HSE06+D3(BJ)-ATM predicts that In3Ga2AlAs6 in C222 has a theoretical electronic band gap of 0.96 eV. WC gives epsilon-titanium(II) oxide a theoretical electronic band gap of 0.00 eV. hybrid DFT (HSE06) predicts that Si2GeO6 in C222 has a theoretical electronic band gap of 6.65 eV. PBE0 predicts that Mg2ZnO3 in P63/mmc has a theoretical electronic band gap of 4.61 eV. DFT-LDA predicts that ordered HgS0.8Te0.2 in I-4m2 has a theoretical electronic band gap of 0.00 eV. r²SCAN+rVV10 predicts that WZrS3Se in P3m1 (+1.2% biaxial strain in the (0001) plane) has a theoretical electronic band gap of 0.00 eV. HSE06@PBE gives β-tridymite silicon(IV) oxide (applied [0001]–[1-100] shear of +1.5%) a theoretical electronic band gap of 7.13 eV. In the lab, unstrained SiO2 (quartz, P3121) shows a band gap of 9.0 eV (approximate). hybrid DFT (HSE06) predicts that ZrPdTe2S2 in P2/m has a theoretical electronic band gap of 0.00 eV. r²SCAN+D3(BJ) predicts that PtPdTe2S2 in Pm (biaxially strained by -0.8% in the (001) plane) has a theoretical electronic band gap of 0.00 eV. hybrid DFT (HSE06) gives BeZnSeTe in P3m1 a theoretical electronic band gap of 2.02 eV. hybrid DFT (HSE06) predicts that pyrite-type HInO2 has a theoretical electronic band gap of 3.35 eV. As measured, HInO2 (Pmn21) has an optical gap of 3.7 eV (at an unstated temperature, by diffuse reflectance, on a powder). hybrid DFT (HSE06) predicts that ZnGeSi2O7 in C2 (on the lattice of ZnSnSi2O7) has a theoretical electronic band gap of 4.52 eV. PBE+D3(BJ) predicts that W2TiMoSe8 in Pmm2 has a theoretical electronic band gap of 0.00 eV. hybrid DFT (HSE06) predicts that aluminium nitride (biaxially strained by +1.6% in the (10-10) plane) has a theoretical electronic band gap of 5.40 eV. In experiments on unstrained AlN (wurtzite, P63mc), the band gap is 6.2 eV (298 K). r²SCAN0 predicts that Mg2AsI in P3m1 ((10-10) in-plane biaxial strain of -2.25%, no out-of-plane cell relaxation) has a theoretical electronic band gap of 3.39 eV. rev-vdW-DF2 predicts that manganese monotelluride in Cmcm (under uniaxial strain of +2.4% in the [010] direction, other dimensions fixed) has a theoretical electronic band gap of 0.00 eV. In the lab, unstrained MnTe (NiAs type, P63/mmc) shows an optical gap of 1.3 eV (approximate value). GW (G0W0@PBE) predicts that 2H-WS2 in P63/mmc has a theoretical electronic band gap of 1.47 eV. As measured, it has a band gap of 1.4 eV (indirect, bulk). HSE03 gives Sc2GaN3 in P-3m1 a theoretical electronic band gap of 1.50 eV. r²SCAN+rVV10 predicts that GaGe2SbTe5 in P3m1 (same cell size and shape as ScGe2SbTe5) has a theoretical electronic band gap of 0.00 eV. PW91 gives Mg3Si2GeN6 in P31m a theoretical electronic band gap of 1.04 eV. HSE06@PBE gives ordered W0.25Mo0.75S2 in P-6m2 (biaxially strained by -1% in the (0001) plane) a theoretical electronic band gap of 1.27 eV. HSEsol predicts that a 2D slab of ordered Ge0.5Sn0.5S0.5Se1.5 (same cell size and shape as TiSnSSe3) (remark: doubtful: the step to a band edge, which was taken from another method's bands, may not hold here) has a theoretical electronic band gap of 0.54 eV. HSE06@PBE gives Sb2STe2 in R3m a theoretical electronic band gap of 0.64 eV. AM05 predicts that ordered Hf0.25Ti0.75 in P4/mmm has a theoretical electronic band gap of 0.00 eV.